In experiments on In2Te3 (defect zincblende, F-43m), the band gap is 1.12 eV. In2Te3 (#44) was studied in LDA, where its theoretical band gap equals 0.1 eV.

In the lab, Gd3Ga5O12 (Ia-3d) shows a band gap of 5.7 eV (garnet, 298 K). Within HISS, Gd3Ga5O12 garnet (geometry optimized with r2SCAN) is found to have a theoretical band gap of 6.2 eV.

When AgInTe2 (I-42d) is measured, the band gap is 0.96 eV. AgInTe2 (#122) was studied in RPBE, where its theoretical band gap equals 0.1 eV.

Within PBE0, NaCeP2Se6 (P21/c) (on the r2SCAN+rVV10 structure) is found to have a theoretical band gap of 3.6 eV.

When AlH3 (R-3c) is measured, the optical gap is 3.72 eV (powder, UV-vis diffuse reflectance absorption edge). Within OFR2, alpha-AlH3 is found to have a theoretical band gap of 2.8 eV.

Within optB88-vdW, Cr2SiO4 (#70) is found to have a theoretical band gap of 1.8 eV.

Within DD-RSH-CAM with spin-orbit coupling, BiCdO2Cl (#11) (geometry: r2SCAN-rVV10) is found to have a theoretical band gap of 4.9 eV.

Measurements on MnPSe3 (R-3) find an optical gap of 2.5 eV. Within r2SCAN, MnPSe3 (#148) is found to have a theoretical band gap of 1.7 eV.